| Formula | Symmetry | System | experiment | Method | Result |
|---|---|---|---|---|---|
| niobium oxide (Nb2O5) | I-4m2 | no spin | Nb2O5 (C2/c): volume = 11.91 Å³/atom (diffraction) | DFT-r2SCAN | V/N 14 Å³/atom |
| vysotskite (PdS) | - | - | - | DFT-r2SCAN | optical dielectric constant 19.60 |
| lanthanum germanide (La4Ge3) | I-43d | - | - | DFT-HSE06 | theoretical E_g 0.0 eV |
| potassium molybdenum oxide (K2Mo4O13) | P6 | - | - | DFT-r2SCAN | E_f -2.2 eV per atom |